Simulation summary

Formula & Space group & Case & Functional & Volume [Å³ per atom] & observed \\
\hline
C15 ZrMo$_2$ & Fd$\bar{3}$m & pressurized to 5 GPa & PET-OMAD-S (machine-learned potential) & 17.3 & ZrMo2 (Fd-3m) at ambient pressure: volume = 18.20 Å³/atom (diffraction) \\
antifluorite Li2S & Fm-3m & - & PBE & 15.5 & volume = 15.62 Å³/atom (diffraction) \\
CdInGaTe$_4$ & I$\bar{4}$ & - & PBEsol & 32.6 & - \\
AgAl$_4$ & I4/mmm & - & PBE & 16.6 & - \\
CuAu-ordered GaAlN2 & P-4m2 & - & rSCAN & 11.0 & - \\
In$_2$GaP$_3$ & P$\bar{3}$m1 & - & RPBE+D3 & 19.7 & - \\
cubic perovskite CsCdF3 & Pm-3m & - & optB88-vdW & 18.6 & - \\
NaNCO & R3m & - & PBEsol & 14.1 & volume = 13.93 Å³/atom (diffraction) \\
body-centered cubic Mo & - & pressurized to 15 GPa & MACE-MPA-0 (machine-learned potential) & 15.0 & Mo (Im-3m) at ambient pressure: volume = 15.57 Å³/atom (diffraction) \\
B2 CoAl & Pm$\bar{3}$m & uniaxial strain ε = -1% along [001] & PBEsol & 11.2 & - \\
B$_2$NAs & P$\bar{4}$m2 & biaxially strained by +2% in the (001) plane & PET-OMat-S (machine-learned potential) & 10.1 & - \\
NbAs2 & C2/m & - & PET-OMAD-S (machine-learned potential) & 17.8 & volume = 18.01 Å³/atom (295 K, diffraction) \\
WC-type MoP & - & pressurized to 4 GPa & PBE & 14.3 & MoP (P-6m2) at ambient pressure: volume = 14.35 Å³/atom (diffraction) \\
antifluorite Li$_2$Se & Fm$\bar{3}$m & - & PBEsol & 17.5 & volume = 18.05 Å³/atom (diffraction) \\
TaMo$_2$ & I4/mmm & - & PBE & 16.5 & - \\
Mo$_2$AsP & P$\bar{6}$m2 & - & PBE & 15.4 & - \\